Calculated properties

isotropic Eliashberg theory in r2SCAN run on Zr2Ta3Al [#167] finished: r2SCAN superconducting transition temperature from isotropic Eliashberg theory = 5.2 K
isotropic Eliashberg theory in r2SCAN run on Mo3Re [Fm-3m] finished: r2SCAN superconducting transition temperature from isotropic Eliashberg theory = 13.2 K [lab value: Mo3Re (phase not stated): superconducting temperature = 10 K]
isotropic Eliashberg theory in r2SCAN run on Pt2Si [I4/mmm] finished: r2SCAN superconducting transition temperature from isotropic Eliashberg theory = 0.0 K
isotropic Eliashberg theory in r2SCAN run on CuBe4 [#164] finished: r2SCAN superconducting transition temperature from isotropic Eliashberg theory = 0.3 K
isotropic Eliashberg theory in r2SCAN run on B2 LiTl finished: r2SCAN superconducting transition temperature from isotropic Eliashberg theory = 2.9 K
isotropic Eliashberg theory in r2SCAN run on Th2Tl [#140] finished: r2SCAN superconducting transition temperature from isotropic Eliashberg theory = 0.3 K
isotropic Eliashberg theory in r2SCAN run on Sc4PbCBi [#107] finished: r2SCAN superconducting transition temperature from isotropic Eliashberg theory = 0.0 K
isotropic Eliashberg theory in r2SCAN run on ThCr2Si2-type YIr2Si2 finished: r2SCAN superconducting transition temperature from isotropic Eliashberg theory = 0.0 K [lab value: YIr2Si2 (P4/nmm): superconducting temperature = 2.52 K (by heat capacity, on a polycrystal)]
isotropic Eliashberg theory in r2SCAN run on Sc3BN [#107] finished: r2SCAN superconducting transition temperature from isotropic Eliashberg theory = 6.7 K
isotropic Eliashberg theory in r2SCAN run on Nb12AlGe2Sb [Fm-3] finished: r2SCAN superconducting transition temperature from isotropic Eliashberg theory = 24.3 K
isotropic Eliashberg theory in r2SCAN run on LiBe2P2 [#164] finished: r2SCAN superconducting transition temperature from isotropic Eliashberg theory = 5.2 K
isotropic Eliashberg theory in r2SCAN run on LaCu3Al2 [Cmmm] finished: r2SCAN superconducting transition temperature from isotropic Eliashberg theory = 0.0 K
isotropic Eliashberg theory in r2SCAN run on Hf3Rh3Ge2Si [P-62m] finished: r2SCAN superconducting transition temperature from isotropic Eliashberg theory = 5.3 K
isotropic Eliashberg theory in r2SCAN run on PdH [#160] finished: r2SCAN superconducting transition temperature from isotropic Eliashberg theory = 30.3 K [lab value: PdH (Fm-3m): superconducting temperature = 9 K (approximate, H/Pd about 1)]
isotropic Eliashberg theory in r2SCAN run on PdAgH [R3m] finished: r2SCAN superconducting transition temperature from isotropic Eliashberg theory = 0.1 K
isotropic Eliashberg theory in r2SCAN run on SrGeH [Cmcm] finished: r2SCAN superconducting transition temperature from isotropic Eliashberg theory = 1.6 K
isotropic Eliashberg theory in r2SCAN run on Pt7Zn [#225] finished: r2SCAN superconducting transition temperature from isotropic Eliashberg theory = 0.7 K